First-principles data

Crystal & Symmetry & Case & Functional & Remark & Result & experimental value \\
\hline
Li₂CsH₆N₃ & Cmcm, #63 & - & hybrid DFT (HSE06) & - & calculated widest gap near the Fermi level 3.616 eV; calculated gap between filled and empty levels 3.616 eV & - \\
MgPbS2 & R-3m & - & DFT (r2SCAN) & - & calculated widest gap near the Fermi level 1.142 eV; calculated gap between filled and empty levels 1.142 eV & - \\
SnSTe & C2 & neutral S vacancy, 36-atom cell & HISS & - & calculated widest gap near the Fermi level 1.980 eV; calculated gap between filled and empty levels 1.980 eV & - \\
chalcopyrite zinc germanium phosphide & I4̄2d, #122 & Pd substitutional on Ge (Pd_{Ge}), 1/8 substitution & hybrid DFT (HSE06) & - & calculated widest gap near the Fermi level 0.984 eV; calculated gap between filled and empty levels 0.000 eV & undoped ZnGeP2 (chalcopyrite, I-42d): band gap = 2.2 eV (298 K) \\
Al₄Ga₃PAs₆ & Cm, #8 & Cd substitutional on Ga (Cd_{Ga}) (next to 2 As and 2 P), 1/6 substitution & DFT (LDA) & - & calculated widest gap near the Fermi level 1.124 eV; calculated gap between filled and empty levels 0.000 eV & - \\
TlCuMnSe2 & I-4m2 & - & HISS & not the ground state & calculated widest gap near the Fermi level 1.722 eV; calculated gap between filled and empty levels 1.722 eV; largest spin moment on one atom 4.540 μB & - \\
AgAlO2 & P63/mmc & As substituting for Al, 25% As & hybrid DFT (HSE06) & - & calculated widest gap near the Fermi level 1.706 eV; calculated gap between filled and empty levels 1.706 eV & undoped AgAlO2 (orthorhombic β, Pna21): band gap = 2.95 eV \\
InCd₂AgS₄ & Cm, #8 & Br substitutional on S (Br_{S}) (next to 1 Ag, 1 Cd and 2 In), 1/16 substitution & hybrid DFT (HSE06) & - & calculated widest gap near the Fermi level 0.921 eV; calculated gap between filled and empty levels 0.000 eV & - \\
r-boron nitride & - & - & DD-r2SCANH & - & calculated widest gap near the Fermi level 6.530 eV; calculated gap between filled and empty levels 6.530 eV & optical gap = 5.95 eV (3-layer polytype, 8 K, micro-photoluminescence) \\
Cd3SeTe2 & Cc & Br substituting for Se, 1 in 6 & DFT (r2SCAN) & - & calculated widest gap near the Fermi level 1.011 eV; calculated gap between filled and empty levels 0.000 eV & - \\
AlGa₅N₆ & Pmm2, #25 & neutral N vacancy defect (Vac_{N}) (site 4 of 4), supercell of 48 atoms & hybrid DFT (HSE06) & - & calculated widest gap near the Fermi level 2.710 eV; calculated gap between filled and empty levels 0.000 eV; net spin moment of the cell 1 μB; largest spin moment on one atom 0.043 μB & - \\
Cd₄Mg₂S₃Se₃ & P2/m, #10 & Te substitutional on Se (Te_{Se}) (next to 2 Cd and 4 Mg), 1/6 substitution & HSE03 & - & calculated widest gap near the Fermi level 0.529 eV; calculated gap between filled and empty levels 0.529 eV & - \\
LT-PtTiGe & - & Au substitutional on Ti (Au_{Ti}), 1/8 substitution & WC & - & calculated widest gap near the Fermi level 0.491 eV; calculated gap between filled and empty levels 0.000 eV & - \\
chalcopyrite CuAlS2 & I-42d & - & DFT (LDA) & - & calculated widest gap near the Fermi level 1.711 eV; calculated gap between filled and empty levels 1.711 eV & band gap = 3.4 eV \\
wurtzite ZnS & P63mc & - & hybrid DFT (HSE06) & - & calculated widest gap near the Fermi level 3.443 eV; calculated gap between filled and empty levels 3.443 eV & band gap = 3.91 eV (2H, 2 K, gap at Gamma) \\
Ge₆S₃Se₂Te & Cm, #8 & neutral Te antisite on the Se site (Te_{Se}) (site 2 of 2), supercell of 36 atoms & CAM-B3LYP & - & calculated widest gap near the Fermi level 2.831 eV; calculated gap between filled and empty levels 2.831 eV & - \\
ZrMgNa₂Se₄ & P2/m, #10 & neutral Mg vacancy defect (Vac_{Mg}), supercell of 32 atoms & vdW-DF-C09 & - & calculated widest gap near the Fermi level 0.771 eV; calculated gap between filled and empty levels 0.000 eV & - \\
ordered Cd₀.₄Zn₀.₆Se & I4̄m2, #119 & - & hybrid DFT (HSE06) & - & calculated widest gap near the Fermi level 1.895 eV; calculated gap between filled and empty levels 1.895 eV & - \\
SiGe & P4122 & P substituting for Si, 1 in 32 & GFN1-xTB (tight binding) & - & calculated widest gap near the Fermi level 0.232 eV; calculated gap between filled and empty levels 0.000 eV & Si0.5Ge0.5 (alloy, amorphous): optical gap = 1.43 eV (film, hydrogenated a-Si,Ge:H, about 50 at.% Ge, magnetron sputtered, Tauc plot) \\
alpha-magnesium sesquicarbide & - & In substitutional on Mg (In_{Mg}), 1/16 substitution & DFT (r2SCAN) & - & calculated widest gap near the Fermi level 1.518 eV; calculated gap between filled and empty levels 0.000 eV & - \\
ordered Sc₀.₆Al₀.₄N & R3̄m, #166 & C substitutional on N (C_{N}) (site 3 of 3), 1/20 substitution & DFT (LDA) & - & calculated widest gap near the Fermi level 0.204 eV; calculated gap between filled and empty levels 0.000 eV & - \\
Tl2BiAsTe4 & P2/m & - & HISS & - & calculated widest gap near the Fermi level 0.500 eV; calculated gap between filled and empty levels 0.500 eV & - \\
K2HfPoO6 & Fm-3m & Zr substituting for Hf, 1 in 4 & DD-r2SCANH & doubtful & calculated widest gap near the Fermi level 2.845 eV & - \\
Bi2Fe4O9 & Pbam & Cd substituting for Bi, 1 in 4 & DFT (r2SCAN) & not the ground state & calculated widest gap near the Fermi level 0.505 eV; calculated gap between filled and empty levels 0.000 eV & undoped Bi2Fe4O9 (Pbam): band gap = 2.1 eV (approximate value) \\